[r²SCAN] Gd2SrO4 (Pnma), Zn interstitial (Zn(i)): voltage for one added Zn atom = -2.35 V, volume that one added Zn atom takes up = 25.7 Å³, change of the cell's net moment with one Zn atom added = 0.00 μB
[r²SCAN] GaPd4La2Ge3 (P4mm): density = 8.42 g/cm³, energy above competing phases = 21 meV/atom, cohesive energy = 4.75 eV/atom, states at Fermi level = 0.66 per eV per atom
[r²SCAN] Fe15Ti16Ge (Fm-3m): shear modulus = 61 GPa, Young's modulus = 141 GPa
[a hydrogen-like model (on r2SCAN's band mass)] In4ZnP4S (R3m), Na interstitial (Na(i)) (remark: a hydrogen-like estimate): defect's donor level, below the conduction-band bottom = 0.01 eV, defect's deepest level, from the nearer band edge = 0.01 eV
[r²SCAN] CuHfSi (Pnma): formation energy = -0.64 eV per atom
[r2SCAN+rVV10] C15 Pt2Ca (Fd-3m), (311) slab: work function = 3.81 eV
[r²SCAN] Ba3LaMn2O8 (Amm2), (001) surface: surface energy = 0.50 J/m²
[r²SCAN] Ti3P-type Ta3Ge, N interstitial (N(i)): binding energy of one added N atom = 1.21 eV, volume that one added N atom takes up = 6.3 Å³, change of the cell's net moment with one N atom added = 0.00 μB
[r²SCAN] A15 AuTi3, (210) slab: surface energy = 2.12 J/m²
[r2SCAN+rVV10] WInO4 (Cmmm): volume = 12.0 Å³ per atom
[r²SCAN] Ga3Cu5La2 (Ibam), (021) slab: work function = 3.80 eV
[r2SCAN+rVV10] SnAg4Te5 (I-4): shear modulus = 7 GPa, Young's modulus = 19 GPa
[r²SCAN] RhCaGe (P4/nmm): density = 5.91 g/cm³, energy above competing phases = 13 meV/atom, cohesive energy = 4.62 eV/atom, states at Fermi level = 0.48 per eV per atom
[r2SCAN+U] Fe8Mn7La8Ca8GeO48 (P1): largest atomic moment = 3.93 μB, magnetisation = 0.79 T, lead of parallel spins over the best other order = 6 meV per magnetic atom
[r²SCAN] Zr2Te (P63/mmc), (10-13) slab: surface energy = 1.29 J/m²
[HSE06] NiSb2O4 (P42/mbc): net magnetic moment = 0.00 μB per atom
[r2SCAN+rVV10] Pd4Th3 (R-3), (3-1-21) slab: surface energy = 1.60 J/m²
[r²SCAN] NbZrP (Pnma), (210) slab: work function = 3.89 eV
[r²SCAN] Ni9ScU2 (R3m): volume = 13.4 Å³ per atom
[r²SCAN] Tl2Ag2GeTe4 (Fmm2): density = 7.25 g/cm³, energy above competing phases = -5 meV/atom, cohesive energy = 2.75 eV/atom
[r²SCAN] Al2Ni6Gd3 (Im-3m): formation energy = -0.48 eV per atom
[HSE06] In3AgAs2Se2 (P-4m2): formation energy = -0.44 eV per atom
[r²SCAN] MgY27B53 (P-6m2): computed band gap = 0.00 eV
[the study of doping limits (r2SCAN+rVV10, against HSE06's band edges)] Al5As3Se3 (Cm): p-type doping limit above the valence-band top = 1.16 eV, n-type doping limit below the conduction-band bottom = 0.01 eV
[HSE06] pyrochlore Ti2Y2O7 (Fd-3m): formation energy = -3.50 eV per atom [experiment: formation enthalpy -3870 kJ/mol (powder, 298.15 K, oxide melt solution calorimetry)]
[r2SCAN, against HSE06's band edges] La2NHCl2 (Ibam), vacancy on the N sublattice (V(N)): defect's donor level, below the conduction-band bottom = 0.43 eV, defect's deepest level, from the nearer band edge = 1.44 eV
[r²SCAN] TaTi7C8 (Fm-3m), dilute solid solution of silicon: heat of solution of Si on C's site = 2.36 eV, heat of solution of Si on C's site at saturation = 3.02 eV, change of volume by one atom of Si on C's site = 10.5 Å³
[r²SCAN] Mn4C (Pm-3m): formation energy = -0.08 eV per atom
[PBEsol] Hf3GeN (Cmcm): formation energy = -1.22 eV per atom
[band alignment in G0W0 (on r2SCAN's bands)] wadeite-type HfRb2Si3O9, (10-10) slab: ionisation energy by G0W0 at the most stable face = 8.62 eV, electron affinity by G0W0 at the most stable face = 0.53 eV
[a fit to the RPA's screening (on r2SCAN's bands)] Mg2CdSe3 (Cc): inverse range of the screening = 1.15 Å⁻¹
[r²SCAN] InCo3N (Pm-3m): bulk modulus = 214 GPa